Calculated properties

crystal  space group  system  experiment  method  V/N [Å3/atom]
B1 Ga3 Sb4  P3m1  -  -  GGA-PBEsol  26
rock-salt carborundum  Fm-3m  -  SiC (R3m): volume = 10.35 Å³/atom (diffraction)  GGA-PBE  8
C1 N3 Ti4  Cmmm  +1.6% uniaxial strain along [001]  -  GFN1-xTB (tight binding)  9
Ni1 Pt1 Si2  Pmc2_1  -1.2% uniaxial strain along [010]  -  GGA-PBE  14
C1 N1 Ti1 W1  R3m  -  -  PET-OMat-S (machine-learned potential)  10
Cd5 Hg1 Te6  C2/m  -  -  r²SCAN  30
half-Heusler ScNiBi  F-43m  -  -  GGA-PBEsol  20
Se2 Te2 V1 W1  P-6m2  spins alternating (0001) planes  -  rev-vdW-DF2  23
Mo1 O6 W1  P4/mmm  +1.5% biaxial strain in the (001) plane  -  LDA  14
Re3V3Pt2  P-6m2  -  -  LDA  14
Ag3In4Sb  Pm  -  -  PET-OMat-S (machine-learned potential)  24
MnPtP  P-62m  -  -  GGA-PBE  14